We ran PBE+D3(BJ) on trigonal Ga4TeSe3 (P3m1) and found that its lowest optical phonon at the zone centre (negative if imaginary) is 20.07 cm⁻¹. When rutile GeO2 (P42/mnm) (started as rutile) is calculated with MACE-MPA-0 (machine-learned potential), the energy of formation is -1.78 eV/atom. In experiments on GeO2 (P42/mnm), the formation enthalpy is -2.004 eV/atom (298.15 K). When a sheet of Bi5SbSeTe8 (-1% biaxial strain in its plane) is calculated with PET-MAD-S 1.6 (machine-learned potential), the energy relative to the unstrained cell is 1.285 meV/atom and the mean in-plane stress, positive in tension is -0.633 N/m. We ran r²SCAN+D4 on tetragonal SiO2 (I41/amd) and found that its calculated band gap is 7.27 eV. As measured, SiO2 (P3221) has an optical gap of 8.5 eV (the onset of absorption, not the exciton's peak, at 80 K, by optical absorption, on a single crystal).